monoclinic C<sub>10</sub>H<sub>8</sub>Br<sub>2</sub>Fe in P2<sub>1</sub>, at p = 4 GPa by rVV10 (remark: without LO-TO splitting) → highest phonon wavenumber at q = 0 (without LO–TO splitting) 3204 cm^-1; vs lab value: C10H8Br2Fe (P21) at ambient pressure: highest zone-centre phonon = 3110 cm⁻¹ (powder, 295 K, FTIR in KBr pellet)